{"compound": "Ca2Sb3AsP2", "space_group": "P1, triclinic", "system": "on the lattice of Ba2Sb3AsP2", "method": "HSE", "calculated band gap [eV]": 0.67}
{"compound": "InZnSbSe", "space_group": "R3m, rhombohedral", "method": "DFT-LDA", "electronic density of states near the Fermi level (within about 0.2 eV) [states/eV per atom]": 0.057}
{"compound": "AuTlS2", "space_group": "Cmcm, orthorhombic", "system": "on the lattice of KAuS2", "method": "PBE0", "calculated band gap [eV]": 2.13}
{"compound": "cinnabar (mercury(II) sulfide)", "space_group": "P3_221, trigonal", "measured": "HgS (zinc blende, F-43m): electron mass 0.05 m_e", "method": "TPSS", "average electron effective mass [m0]": 0.70}
{"compound": "SnAg4Sc5", "space_group": "P4/mmm, tetragonal", "method": "HSE", "V/N [Å³ per atom]": 20.7}
{"compound": "TaHf", "space_group": "Pm-3m, cubic", "system": "-2.25% biaxial strain in the (001) plane", "method": "DFT-LDA", "remark": "without LO-TO splitting", "highest Γ-point phonon frequency [cm^-1]": 148}
{"compound": "Zr2Sn2S7Se", "space_group": "P3m1, trigonal", "method": "DFT-LDA", "remark": "doubtful: it includes the strain energy of another functional's geometry", "formation energy from the elements [eV per atom]": -1.05}
{"compound": "HgCu2SiSeTe3", "space_group": "Cm, monoclinic", "method": "TM", "remark": "doubtful: the gap is so narrow that the bands may be crossed or inverted", "calculated band gap [eV]": 0.07}
{"compound": "ZnCo4Fe", "space_group": "C2/m, monoclinic", "method": "GGA-PBEsol", "electronic density of states near the Fermi level (within about 0.2 eV) [states/eV per atom]": 0.842, "spin polarisation in the vicinity of the Fermi level [%]": -54.39, "largest local spin magnetic moment μ_spin [μB]": 2.489}
{"compound": "Mn2CoAl3", "space_group": "P4/mmm", "system": "-1.5% biaxial strain in the (001) plane", "method": "rSCAN", "electronic density of states near the Fermi level (within about 0.2 eV) [states/eV per atom]": 0.341, "spin polarisation in the vicinity of the Fermi level [%]": -24.10, "largest local spin magnetic moment μ_spin [μB]": 2.600}
{"compound": "Al4In2As3P3", "space_group": "P3m1, trigonal", "system": "+0.75% biaxial strain in the (0001) plane", "method": "r²SCAN", "average electron effective mass [m0]": 0.36}
{"compound": "HfVF6", "space_group": "Fm-3m", "measured": "volume 16.25 Å³/atom (diffraction)", "method": "r²SCAN", "V/N [Å³ per atom]": 16.6}